Simulation summary

Within HSE06 hybrid DFT, Pb2TiO4 (I4/mmm) (at 12 GPa) is found to have a V/N of 13.0 Å³/atom.
Within optB86b-vdW, monoclinic Pd2SeS3 (P21) (-2.4% biaxial strain parallel to (001), zero out-of-plane strain) (remark: doubtful: the gap is so narrow that the bands may be crossed or inverted) is found to have a calculated minimum vertical band gap of 0.804 eV.
hexagonal GdAuGe (P63/mmc) was studied in DFT (PBEsol), where its D(E) averaged from about 0.2 eV below to about 0.2 eV above E_F equals 0.358 states/eV per atom, its DOS spin polarization near E_F equals 43.01 % and its highest spin moment of any atom equals 6.780 μB.
tetragonal La2PdZnSb2O2 (P-4m2) (with the lattice vectors of La2PdZnAs2O2) was studied in PBEsol+DMFT, where its largest lasting magnetic moment of any d shell in the paramagnetic regime equals 0.021 μB, its largest instantaneous d-shell moment m_inst equals 0.687 μB and its ratio of the quasiparticle effective mass to the band mass equals 1.010.
Within HSE06 hybrid DFT, monoclinic CsAgS3 (C2/c) (+2% biaxial strain parallel to (001)) is found to have a d_max from Ag to its first coordination shell of 2.369 Å and a strain perpendicular to the (001) plane of -1.478 %.
Within DFT (PBEsol), trigonal FeIr2 (P-3m1) (magnetic configuration: parallel) is found to have a total magnetic moment per atom of 0.74 μB per atom.
K2CdSiS4 (I-42m) was studied in r2SCAN meta-GGA (remark: without LO-TO splitting), where its highest optical phonon frequency at Γ equals 519 cm-1.
tetragonal SmCoGe (P4/nmm) was studied in DFT (PBEsol), where its heat of formation equals -0.59 eV atom⁻¹.
monoclinic Ag6Ge2O7 (P21) was studied in r2SCAN+D3(BJ), where its V/N equals 14.2 Å³/atom. In the lab, it shows a volume of 14.50 Å³/atom (diffraction).
Within HSE06 hybrid DFT, orthorhombic calcium dioxide (CaO2) (Pna21) (remark: doubtful) is found to have a hole effective mass m_h* harmonically averaged over directions of 3.168 mₑ.
Within DFT (PBEsol), orthorhombic BeZnSe2 (Pmc21) is found to have a m_e* of 0.17 mₑ.
Within PET-OMat-S (machine-learned potential), tetragonal Ta2Nb3 (I4/mmm) is found to have a heat of formation of 0.00 eV atom⁻¹.
triclinic Te2O3F2 (P-1) (uniaxially strained by +3.6% along [100]) was studied in rev-vdW-DF2, where its median photon energy hν for optical transitions equals 6.323 eV, its strain energy E_s equals 1.398 meV/atom and its axial stress under uniaxial loading (tensile positive) equals 1.096 GPa.
A two-dimensional crystal of W2S3Te was studied in WC, where its m_e* equals 0.47 mₑ.
Within HSE06@PBE, tetragonal ZnGaAlS4 (I-4) is found to have a calculated E_g of 4.01 eV.
rhombohedral Fe3Si2 (R-3m) (-1.5% biaxial strain parallel to (0001)) was studied in PET-OMat-S (machine-learned potential), where its V/N equals 12.3 Å³/atom.